DFT results

Compound	Space group	System	Theory	Remark	Result	experiment
Ta4Pt	Fmmm	-	r2SCAN	-	mean atomic volume 17.4 A^3/atom	-
CsCl-type VRu	-	ε_biax = -3% in the (111) plane	PET-OMAD-S (machine-learned potential)	-	mean atomic volume 12.7 A^3/atom	unstrained VRu (Pm-3m): volume 13.37 Å³/atom (diffraction)
aluminum arsenide	P42/mnm	-	sX-LDA	-	computed minimum direct band gap 1.940 eV	AlAs (F-43m): smallest direct gap 2.9 eV (300 K)
manganese thiochromite	P-1	cell parameters taken from MnCr2Se4	PBEsol	-	mean nearest-neighbour distance 2.430 angstrom; mean first-shell distance at the S site 2.495 angstrom	-
magnesium metaborate	Cccm	-	B3LYP	-	computed energy band gap 7.80 eV	-
BiSAt	P21/m	-	PET-MAD-S 1.6+D3(BJ) (machine-learned potential)	doubtful: it relaxed to a cell whose proportions differ from the given one's by over 8%	frequency of the lowest Γ-point optical mode (negative values denote imaginary frequencies) 37.55 1/cm	-
Fe2CoGe	P4/mmm	-	PBEsol+DMFT	-	maximum long-time d-shell magnetic moment in the paramagnetic phase 1.697 μB; largest instantaneous d-shell magnetic moment 2.258 μB	-
Al3AsSb2	I-4m2	uniaxial strain ε = -1.5% along [001]	r2SCAN	without LO-TO splitting	highest-frequency Γ mode without LO–TO splitting 357 1/cm	-
Cs2PbZn2Te4	C2/m	-	BLYP	-	computed energy band gap 0.70 eV	-
RbO4Cl	I-42m	-	MACE-MPA-0 (machine-learned potential)	-	enthalpy of formation -0.82 eV atom⁻¹	RbO4Cl (Pnma): formation enthalpy -437 kJ/mol (at 298 K)
CdAl4P4Te	R3m	uniaxial ε_[11-20] = +2%, ε_⊥ = 0	revTPSS	-	computed minimum direct band gap 0.956 eV	-
Sr4SnS5	R-3m	-	OFR2	-	hole effective mass m_h* harmonically averaged over directions 3.736 m_0	-
ScAgW2O8	I-4m2	under 7.5 GPa pressure	rev-vdW-DF2	-	mean atomic volume 13.0 A^3/atom	-
Pd4Ni	I4/mmm	-	MEAM (force field)	-	mean atomic volume 14.1 A^3/atom	-
Ti4N	Pm-3m	cell parameters taken from Zr4N	TM	-	magnetic moment 0.10 Bohr magnetons per atom	-
Ge3Sn6C	R3m	-	PET-OMAD-S (machine-learned potential)	-	enthalpy of formation 0.34 eV atom⁻¹	-